DFT results

crystal  space group  system  functional  remark  result  experiment
LiFeF$_4$  Cmmm  -  WC  not the ground state  maximum spin magnetic moment on a single atom 4.128 Bohr magnetons  -
β-gallium oxide  -  +2% (100) biaxial strain  PET-OMat-S (machine-learned potential)  -  mean atomic volume 11.2 A^3/atom  unstrained Ga2O3 (C2/m): volume 10.44 Å³/atom (273 K, diffraction)